Calculated properties

MACE-MPA-0 (machine-learned potential) gives ordered TiZn<sub>0.75</sub>Hg<sub>0.25</sub> (I4/mmm, no. 139) an atomic volume of 16.4 A^3/atom.
SevenNet-0 (machine-learned potential) predicts that CaPtGe (Imm2) (at 1.5 GPa) has an atomic volume of 20.0 A^3/atom. Experiment gives CaPtGe (Pnma) at ambient pressure a volume of 19.59 Å³/atom (diffraction).
rVV10 predicts that SiSSe (Ima2) (remark: doubtful: it relaxed to a cell whose proportions differ from the given one's by over 8%) has an atomic volume of 26.5 A^3/atom.
WC predicts that AuBaP (P6<sub>3</sub>/mmc, no. 194) has an atomic volume of 25.0 A^3/atom.